According to r2SCAN meta-GGA, the (100) surface of CaZnBiF (P4/nmm) (6.3 Å film) has a surface formation energy of 0.52 J m⁻². As measured, VO2 (P42/mnm) has a volume of 9.77 Å³/atom (diffraction). According to GGA-PBEsol, rutile VO2 (P4_2/mnm, #136) has an average volume per atom of 9.6 Å³/atom. According to SevenNet-0 (machine-learned potential), a neutral aluminum vacancy (site 1 of 3) in scandium aluminum oxide ScAl3O6 (R3, #146) (40-atom supercell, referenced to the pure elements) has an E_f of 11.28 eV. At the GGA-PBE level, the hafnium zirconium nitride HfZrN2 (P-3m1, #164) shows a mean density of states in a window of roughly ±0.4 eV centred on E_F of 0.252 states/eV per atom. According to SevenNet-0 (machine-learned potential), the (100) facet of scandium cobalt carbide Sc3CoC4 (Immm, #71) (t_film = 5.1 Å) has a surface formation energy of 1.79 J m⁻². At the GGA-PBEsol level, the (11-20) surface of In4AlSb5 (R3m) (9.1 Å film) shows a surface formation energy of 0.45 J m⁻². According to GGA-PBEsol, neutral arsenic on the indium site (site 2 of 4) in In4P3As (R3m, #160) (biaxial ε_∥ = +1% in (0001) ({111} in cubic indices), 32 atoms/cell) has an average outward movement of the atoms coordinating the defect site of -0.033 Å and a largest displacement of a host atom of 0.125 Å. According to r2SCAN meta-GGA, the (11-20) surface of ZrTiN2 (R-3m) (6.2 Å film) has a nearest-neighbor distance averaged over all atoms of 2.040 Å, a slab thickness d between the centres of the outermost atoms of 4.605 Å and a minimum atomic pair distance r_min of 1.961 Å.